Calculated properties

Crystal	Symmetry	Case	Functional	Remark	Result	measured
Ag1 Eu1 Hf1 O6 W1	F-43m, #216	in the NaEuHfWO6 lattice	GGA-PBEsol	doubtful	D(E) averaged from about 0.2 eV below to about 0.2 eV above EF 0.358 states/eV per atom; near-EF spin polarization 29.55 %	-
CoMnO3 (cobalt manganese oxide)	R-3, #148	-	LDA (VWN)	not the ground state	total magnetic moment per atom 1.1 μ_B/atom	saturation moment per atom 0.144 μB (ilmenite, extrapolated to 0 K and infinite field)
ZnF2 (zinc fluoride)	P6222, #180	-	CHGNet 0.3.0 (machine-learned potential)	-	V/N 22 Å³ per atom	ZnF2 (P42/mnm): volume 11.56 Å³/atom (293 K, diffraction)
ordered Ge1.5Si1.5N4	P-6, #174	ε_biax = -1.5% in the (0001) plane	GGA-PBE	-	V/N 11 Å³ per atom	-
Ti2NbTaSi4	Pmmm	+1.6% biaxial strain in the (010) plane, other dimensions held	GGA-PBE	-	D(E) averaged from about 0.2 eV below to about 0.2 eV above EF 0.557 states/eV per atom; E_strained − E_unstrained 9.628 meV/atom; mean in-plane stress σ∥ (positive = tensile) 6.298 GPa	-
wurtzite CdSe	P63mc	-	GGA-PBEsol	-	C33 83.83 GPa; C44 13.03 GPa; Hill-averaged Poisson ratio 0.369; isotropic aggregate VP 3.587 km s⁻¹; polycrystalline transverse sound velocity 1.634 km s⁻¹; Debye temperature ΘD from the average sound velocity 180.6 K	C33 83.55 GPa (hexagonal, single crystal, 298 K), C44 13.17 GPa (hexagonal), Poisson's ratio 0.37, longitudinal speed of sound 3.68 km/s (polycrystal, 295 K, ultrasonic pulse-echo), transverse speed of sound 1.59 km/s, Debye temperature 181.7 K (at 0 K)
C2 Ge2 Pb1 Si3	P3m1, #156	-	MACE-MPA-0 (machine-learned potential)	-	V/N 17 Å³ per atom	-
V3Ga	P63/mmc	-	SCAN	-	total magnetic moment per atom 0.5 μ_B/atom	-
intermetallic LuCuSn	P63mc, #186	ε_biax = +1.6% in the (10-10) plane	r²SCAN	-	V/N 21 Å³ per atom	-
Ga4Se3S	R3m	-0.8% biaxial strain in the (0001) plane	BLYP+D3(BJ)	-	computed minimum vertical band gap 0.705 eV	-
C1 N1 Ti2	R-3m, #166	-	GGA-PBEsol	without LO-TO splitting	top zone-centre optical mode 713 cm⁻¹	-
ordered In0.5Al0.5BN2	P3m1, #156	-	PW91	-	harmonic average of the effective mass of holes over crystal directions 0.814 mₑ	-
Cs2AgMnF6 (cesium silver manganese fluoride)	Fm-3m, #225	-	MACE-MPA-0 (machine-learned potential)	without LO-TO splitting	top zone-centre optical mode 360 cm⁻¹	-
intermetallic AlCoPtNi	Pmmm, #47	+2% strain applied along the [001] axis	LDA	-	computed Eg 0.0 eV	-
ordered Si0.5Ge0.5	P-6m2, #187	+1% strain applied along the [11-20] axis	PET-OMat-S (machine-learned potential)	without LO-TO splitting	top zone-centre optical mode 447 cm⁻¹	Si0.5Ge0.5 (diamond-type random alloy, Fd-3m): highest zone-centre phonon 490 cm⁻¹ (film, 300 K, Raman scattering)
NbW3O8 (niobium tungsten oxide)	C222, #21	-	GGA-PBEsol	-	theoretical density 9.807 g/cm3; average nearest-neighbor distance 1.979 Å; unit-cell edge length a 5.614 Å; b 8.297 Å; lattice constant c 5.615 Å; average distance from the W site to its 6 nearest neighbors 2.020 Å	-